Formula; Space group; System; Method; Remark; Result; experiment
tetragonal Ta2HfC3; I4/mmm; -; PBEsol; -; E_form -0.8 eV/atom; -
trigonal CrWN2; P-3m1; ε_[0001] = -2%, uniaxial; PBEsol; doubtful; "cell length a 2.788 Å; c lattice constant 5.281 Å; density 12.33 g/cm³; mean nearest-neighbour distance 2.053 Å; shortest center-to-vertex distance in the W coordination polyhedron 2.143 Å; maximum distance from W to its first-shell neighbors 2.143 Å"; -
cubic Laves phase CaPd2; -; -; PET-OMat-S (machine-learned potential); -; V/N 19 Å^3/atom; -
cubic TiV4Mo; F-43m; -; PBE; -; electronic density of states near the Fermi level (within about 0.2 eV) 1.356 states/eV per atom; -
rhombohedral TlAlPAs; R3m; -; PBEsol; -; bulk modulus B 63 GPa; -
orthorhombic HfMoC; Pnma; -; PBE; -; "cell length a 11.01 Å; lattice parameter b 3.156 Å; c lattice constant 4.952 Å; density 11.06 g/cm³; mean nearest-neighbour distance 2.168 Å"; -
beta-NaS; -; ε_[0001] = +0.5%, uniaxial; CHGNet 0.3.0 (machine-learned potential); -; V/N 23 Å^3/atom; unstrained NaS (R-3m): volume 26.23 Å³/atom (diffraction)
rhombohedral BaSrO2; R-3m; ε_biax = -4.5% in the (0001) plane, all other strains zero; PBE; doubtful; low-frequency dielectric constant 24; -
Y3GaN4; P3m1; at 4 GPa; PBE; -; V/N 16 Å^3/atom; -
rhombohedral Au4SnIn; R3; at a pressure of 8 GPa; BLYP; -; calculated band-gap energy 0.0 eV; -
tetragonal Ti3W2Al11; P4mm; ε_[110] = -1.6%, uniaxial; PET-OMat-S (machine-learned potential); -; "E_strain 2.985 meV/atom; applied uniaxial stress (σ > 0 for tension) -3.953 GPa"; -
cubic NaI; Fm-3m; -; GW (G0W0@LDA); -; calculated band-gap energy 5.6 eV; band gap 5.9 eV (at an uncertain temperature)
cubic Cs2SeBr6; Fm-3m; +0.5% (001) biaxial strain; PBEsol; -; V/N 34 Å^3/atom; -
half-Heusler AuMnSb; -; -; r2SCAN; "not the ground state; without LO-TO splitting"; highest optical phonon frequency at Γ 136 1/cm; -
rhombohedral Zr2CH; R-3m; -; rVV10; -; V/N 13 Å^3/atom; -
monoclinic SnSi5Ge5C; Pm; -; PBEsol; -; electronic density of states near the Fermi level (within about 0.4 eV) 0.123 states/eV per atom; -